formula	space group	system	method	remark	result	expt.
cubic Sr$_3$ZnO$_4$	#221	-	MACE-MPA-0 (machine-learned potential)	-	formation energy -2.4 eV per atom	-
orthorhombic PtSn$_4$	#68	applied [010]–[001] shear of +0.75%	r2SCAN	-	density of states within about 0.2 eV of the Fermi level 0.284 states/eV per atom; energy relative to the unstrained cell 0.126 meV/atom; shear stress 0.201 GPa	-
monoclinic CoSe$_2$	#12	at 3 GPa	mTASK	-	density of states within about 0.2 eV of the Fermi level 0.259 states/eV per atom	-
C3H3BrN2O3	P21/m	-0.5% biaxial strain in the (100) plane	rVV10	-	calculated band gap 2.9 eV	-
hexagonal YCu$_3$B$_2$	#191	-	LDA	doubtful: it includes the strain energy of another functional's geometry	formation energy 0.0 eV per atom	-
hexagonal MgYPd	#194	-	SCAN	-	density of states within about 0.2 eV of the Fermi level 0.669 states/eV per atom	-
Nb2Ru	P-3m1	-	MACE-MPA-0 (machine-learned potential)	-	bulk modulus 230 GPa	-
orthorhombic In$_2$AlAs$_3$	#44	-	r2SCAN	-	mean electron effective mass 0.06 electron masses	-
rock salt BaS	#225	+0.8% biaxial strain parallel to (111)	MACE-MPA-0 (machine-learned potential)	-	volume 34 Å³ per atom	unstrained BaS (Fm-3m): volume = 32.58 Å³/atom (diffraction)
AgAu5In4Sb4	P-1	-	vdW-DF	-	calculated band gap 0.0 eV	-
Fe3CoPd4	C2/m	-	EAM (force field)	-	bulk modulus 181 GPa	-
Rb2NaTa3O9	P-3m1	-	AM05	-	calculated band gap 2.1 eV	-
C5H5ClIAs	P21/m	under an applied pressure of 2 GPa	TASK	doubtful	hole mass (harmonic mean over directions) 4.367 m_e	-
Cd3S2Se	R3m	-	MACE-MPA-0 (machine-learned potential)	-	volume 28 Å³ per atom	-
cubic VO$_2$	#205	cell parameters taken from SnO$_2$	LDA	-	density of states within about 0.4 eV of the Fermi level 0.741 states/eV per atom; spin polarisation near the Fermi level 99.51 %; largest spin moment on one atom 1.233 μB	-
NaAl2S3I	Cm	on the lattice of AgAl2S3I	mBJ	doubtful	hole mass (harmonic mean over directions) 0.876 m_e	-